tetragonal ZnSnO2 in #99 / rVV10 / density 5.160 g/cm³ / mean distance to the nearest neighbour 2.091 Å / lattice constant a 3.920 Å / lattice constant c 4.527 Å / mean distance from the Zn site to its 4 nearest neighbours 2.035 Å
tetragonal TiTaNbCo9 in #99 / DFT-PBEsol / density 10.41 g/cm³ / mean distance to the nearest neighbour 2.507 Å / lattice constant a 3.568 Å / lattice constant c 10.68 Å / mean distance from the Nb site to its 12 nearest neighbours 2.529 Å
orthorhombic Ni4InGaSn2 in #47 / DFT-PBEsol / density 9.357 g/cm³ / mean distance to the nearest neighbour 2.576 Å / lattice constant a 3.056 Å / lattice constant b 6.136 Å / lattice constant c 6.215 Å / mean distance from the Sn site to its 8 nearest neighbours 2.754 Å
Cu / DFT-PBEsol / density 9.224 g/cm³ / mean distance to the nearest neighbour 2.529 Å / lattice constant a 3.577 Å / mean distance from the Cu site to its 12 nearest neighbours 2.529 Å [expt.: density = 8.9 g/cm³ (fcc, 298 K), a = 3.61 Å (fcc, 298 K)]
rhombohedral SbNiO3 in #167 / DFT-PBEsol / density 7.213 g/cm³ / mean distance to the nearest neighbour 1.991 Å / lattice constant a 5.393 Å / lattice constant c 12.53 Å / mean distance from the Sb site to its 9 nearest neighbours 2.501 Å
tetragonal CsSnClI2 in #123 / DFT-PBE / density 3.993 g/cm³ / mean distance to the nearest neighbour 3.230 Å / lattice constant a 6.356 Å / lattice constant c 5.569 Å / mean distance from the Sn site to its 6 nearest neighbours 3.047 Å
Ti2NbCP2 in P3m1 / DFT-PBEsol / density 5.365 g/cm³ / mean distance to the nearest neighbour 2.323 Å / lattice constant a 3.288 Å / lattice constant c 8.679 Å / mean distance from the P site to its 6 nearest neighbours 2.486 Å
cubic BeY3PS4 in #215, -3% biaxial strain in the (001) plane / DFT-PBE / density 3.660 g/cm³ / mean distance to the nearest neighbour 2.358 Å / shortest distance from S to its first shell of neighbours 2.042 Å / longest distance from S to its first shell of neighbours 2.042 Å / strain normal to the (001) plane 3.586 %
orthorhombic MnFePdNi5 in #25 / DFT-PBEsol / density 9.349 g/cm³ / mean distance to the nearest neighbour 2.477 Å / lattice constant a 3.558 Å / lattice constant b 3.575 Å / lattice constant c 7.130 Å / mean distance from the Pd site to its 12 nearest neighbours 2.555 Å
rhombohedral TaSiC2 in #160 / DFT-PBEsol / density 7.933 g/cm³ / mean distance to the nearest neighbour 1.958 Å / lattice constant a 3.193 Å / lattice constant c 16.58 Å / mean distance from the Ta site to its 4 nearest neighbours 2.072 Å
GaB7N4Sb4 in Pmm2 / rev-vdW-DF2 / density 4.254 g/cm³ / mean distance to the nearest neighbour 1.670 Å / lattice constant a 6.412 Å / lattice constant b 7.068 Å / lattice constant c 5.930 Å / mean distance from the Sb site to its 3 nearest neighbours 2.387 Å
cubic BaCaYBiO6 in #216 / DFT-PBE / density 6.008 g/cm³ / mean distance to the nearest neighbour 2.292 Å / lattice constant a 8.580 Å / mean distance from the Bi site to its 6 nearest neighbours 2.094 Å
L10 TiAl / DFT-PBE / density 3.829 g/cm³ / mean distance to the nearest neighbour 2.826 Å / lattice constant a 2.826 Å / lattice constant c 4.065 Å / mean distance from the Ti site to its 12 nearest neighbours 2.842 Å [expt.: TiAl (tetragonal P4/mmm): a = 2.826, c = 4.074 Å (phase in multiphase Dy-doped Ti-Al alloy, XRD Rietveld refinement); TiAl (γ, tetragonal, P4/mmm): density = 3.84 g/cm³]
rhombohedral Co3In2P2 in #166 / DFT-PBEsol / density 7.426 g/cm³ / mean distance to the nearest neighbour 2.300 Å / lattice constant a 5.194 Å / lattice constant c 13.45 Å / mean distance from the P site to its 3 nearest neighbours 2.162 Å
Cs2TlAsBr6 in Fm-3m / DFT-PBE / density 4.298 g/cm³ / mean distance to the nearest neighbour 3.014 Å / lattice constant a 11.65 Å / mean distance from the As site to its 6 nearest neighbours 2.676 Å
hexagonal In in #191 / DFT-PBEsol / density 7.205 g/cm³ / lattice constant a 3.174 Å / lattice constant c 3.034 Å [expt.: In (face-centred tetragonal, I4/mmm): density = 7.31 g/cm³ (293 K)]
WO3 in Pm-3m, -0.5% uniaxial strain along [110] / DFT-PBEsol / density 7.021 g/cm³ / mean distance to the nearest neighbour 1.899 Å / shortest distance from W to its first shell of neighbours 1.899 Å / longest distance from W to its first shell of neighbours 1.901 Å / mean transverse strain 0.172 % [expt.: unstrained WO3 (P21/c): density = 7.16 g/cm³ (specific gravity)]
trigonal Hf2TiSe6 in #164 / PBE+D3(BJ) / density 7.043 g/cm³ / mean distance to the nearest neighbour 2.630 Å / lattice constant a 3.648 Å / lattice constant c 17.98 Å / mean distance from the Ti site to its 6 nearest neighbours 2.578 Å
tetragonal Hf2Au in #139 / DFT-PBEsol / density 15.54 g/cm³ / mean distance to the nearest neighbour 2.936 Å / lattice constant a 3.203 Å / lattice constant c 11.54 Å / mean distance from the Au site to its 12 nearest neighbours 3.025 Å [expt.: a = 3.231, c = 11.606 Å (X-ray powder diffraction)]
InGaS2 in I222 / DFT-PBE / density 4.301 g/cm³ / mean distance to the nearest neighbour 2.573 Å / lattice constant a 6.387 Å / lattice constant b 7.719 Å / lattice constant c 7.788 Å / mean distance from the S site to its 2 nearest neighbours 2.422 Å
Al2SiO5 in C2/c / DFT-PBEsol / density 3.959 g/cm³ / mean distance to the nearest neighbour 1.784 Å / lattice constant a 9.431 Å / lattice constant b 4.682 Å / lattice constant c 6.640 Å / β of the conventional cell 112.0 ° [expt.: Al2SiO5 (andalusite, Pnnm): density = 3.144 g/cm³ (298 K)]
orthorhombic HfTi2VSi4 in #47 / DFT-PBE / density 6.070 g/cm³ / mean distance to the nearest neighbour 2.587 Å / lattice constant a 3.615 Å / lattice constant b 4.367 Å / lattice constant c 7.583 Å / mean distance from the Hf site to its 12 nearest neighbours 2.825 Å
hexagonal GeHfO4 in #187 / DFT-PBEsol / density 3.395 g/cm³ / mean distance from the Hf site to its 4 nearest neighbours 1.936 Å
LiInHf2O6 in R3 / DFT-PBEsol / density 7.923 g/cm³ / mean distance to the nearest neighbour 2.042 Å / lattice constant a 5.376 Å / lattice constant c 14.44 Å / mean distance from the Hf site to its 6 nearest neighbours 2.083 Å
tetragonal SnSiO4 in #113 / DFT-PBEsol / density 5.900 g/cm³ / mean distance to the nearest neighbour 1.833 Å / lattice constant a 4.473 Å / lattice constant c 5.931 Å / mean distance from the Si site to its 6 nearest neighbours 1.823 Å
trigonal Ti4W2CN in #164 / DFT (r2SCAN) / density 9.117 g/cm³ / mean distance to the nearest neighbour 2.288 Å / lattice constant a 2.927 Å / lattice constant c 14.36 Å / mean distance from the W site to its 12 nearest neighbours 2.920 Å
Ca3BiVO7 in I4mm / DFT-PBE / density 4.729 g/cm³ / mean distance to the nearest neighbour 2.079 Å / lattice constant a 4.138 Å / lattice constant c 20.19 Å / mean distance from the Bi site to its 6 nearest neighbours 2.145 Å
monoclinic Al5PAs4 in #8 / DFT (r2SCAN) / density 3.457 g/cm³ / mean distance to the nearest neighbour 2.424 Å / lattice constant a 13.21 Å / lattice constant b 3.986 Å / lattice constant c 9.758 Å / β of the conventional cell 119.5 °
trigonal InScMn2O6 in #164 / DFT-PBEsol / density 5.427 g/cm³ / mean distance to the nearest neighbour 1.957 Å / lattice constant a 3.350 Å / lattice constant c 11.51 Å / mean distance from the In site to its 6 nearest neighbours 2.193 Å
tetragonal Pb3Sn2S7 in #139 / DFT-PBEsol / density 6.208 g/cm³ / mean distance to the nearest neighbour 2.594 Å / lattice constant a 4.935 Å / lattice constant c 23.80 Å / mean distance from the Sn site to its 6 nearest neighbours 2.512 Å
double perovskite Ba2ScNbO6 in #225, -0.8% biaxial strain in the (001) plane / DFT-PBEsol / density 6.216 g/cm³ / mean distance to the nearest neighbour 2.173 Å / shortest distance from Sc to its first shell of neighbours 2.082 Å / longest distance from Sc to its first shell of neighbours 2.118 Å / strain normal to the (001) plane 0.488 %
tetragonal Mn2AgZn in #123 / DFT-PBE (remark: not the ground state) / density 7.818 g/cm³ / mean distance to the nearest neighbour 2.698 Å / lattice constant a 2.821 Å / lattice constant c 7.555 Å / mean distance from the Ag site to its 14 nearest neighbours 2.969 Å